Simulation summary

Mo3ReS8 in Pmm2, no. 25 / r2SCAN+rVV10 / DOS within ~0.4 eV of E$_F$: 0.233 states/eV per atom
hexagonal tantalum tungsten carbide TaW$_2$C$_3$ in P-6m2, (11-20) face, 8.8 Å thick film / r2SCAN meta-GGA / electron work function: 4.53 eV
Ga4Al2As5Sb in P3m1, Te substituting for As (site 2 of 5), 1 in 15 / SevenNet-l3i5 (machine-learned potential) / substitution energy E$_{sub}$: 0.23 eV
orthorhombic ordered In$_{0.5}$Ga$_{0.5}$As in Pmn2$_1$, (100) face, 6.2 Å thick film / LAK (remark: doubtful: it includes the strain energy of another functional's geometry) / specific surface energy: 0.64 J m⁻²
orthorhombic ordered PbZr$_{0.5}$Ti$_{0.5}$O$_3$ in Amm2, (010) face, 8.0 Å thick film / DFT-LDA / ionization potential (IP): 5.45 eV
orthorhombic platinum nickel silicide PtNiSi$_2$ in Pmc2$_1$, (110) face, 8.8 Å thick film / DFT (PBE) (remark: doubtful: it includes the strain energy of another functional's geometry) / specific surface energy: 1.39 J m⁻²
rhombohedral indium aluminum selenide InAlSe$_3$ in R32 / DFT (PBE) (remark: doubtful) / shear modulus (VRH average): 23.51 GPa / Hill Young's modulus E$_H$: 62.84 GPa / c$_{11}$: 103.2 GPa / c$_{12}$: 56.75 GPa / c$_{13}$: 38.82 GPa / c$_{33}$: 103.7 GPa
cotunnite-type CaH2 in Pnma, (100) surface, 11.8 Å film / DFT (PBE) / specific surface energy: 0.54 J m⁻²
Sn2SeTe in C2/m, sheet, 1 layer / rev-vdW-DF2 / directional harmonic mean hole mass ⟨1/m$_h$*⟩⁻¹: 0.072 m0
monoclinic ordered PdTe$_{0.5}$Se$_{1.5}$ in P2$_1$, ultrathin sheet, 1 monolayer / PBE+rVV10L (remark: doubtful: it includes the strain energy of another functional's geometry) / E$_f$: -0.13 eV atom⁻¹
Ga2AlN2P in P3m1, Cd substituting for Al (3-fold site), 1 in 6 / DFT-LDA / DOS within ~0.4 eV of E$_F$: 0.061 states/eV per atom
wurtzite ZnS in P63mc, (10-10) surface, 16.4 Å film / HSE06@PBE / calculated energy gap: 3.47 eV; vs expt.: bulk ZnS (P63mc): band gap = 3.87 eV
ZrRu2 in P63/mmc, neutral Zr vacancy, 36-atom cell / DFT (PBEsol) / DOS within ~0.4 eV of E$_F$: 1.046 states/eV per atom
NaInTe2 in I4/mcm / DFT (PBEsol) / E$_f$: -0.56 eV atom⁻¹
orthorhombic intermetallic Ag$_3$Cu$_3$In$_2$ in Pmm2 / DFT-LDA / DOS within ~0.4 eV of E$_F$: 0.304 states/eV per atom
B1 PbS, (001) face, 11.8 Å thick film / DFT (PBE) / ionization potential (IP): 4.35 eV; vs expt.: PbS (Fm-3m): ionisation energy = 5 eV (photoemission threshold)